Simulation summary

CaZn2P2 in P-3m1 | PET-MAD-S 1.6 (machine-learned potential) | volume per atom: 19.0 Å³ per atom; vs measured: volume 19.31 Å³/atom (diffraction)
AlIn$_2$P$_2$As in I$\bar{4}$m2, No. 119 | DFT-LDA | electron effective mass m*: 0.08 m_e
AlGaP$_2$ in P$\bar{4}$m2, No. 115 | GGA-PBEsol | crystal density: 3.245 g/cm3 | ⟨d$_{NN}$⟩: 2.362 Å | lattice parameter along the a axis: 3.859 Å | cell parameter along the c axis: 5.452 Å | ⟨d$_{NN}$⟩ (Al site, 4-fold coordination): 2.364 Å
fergusonite LaNbO$_4$, under 8 GPa pressure | GGA-PBE | calculated direct gap E$_g$,dir: 3.932 eV; vs measured: LaNbO4 (C2/c): optical gap 4.35 eV (from a fit that allows for excitons, at an unstated temperature, by diffuse reflectance, on a powder)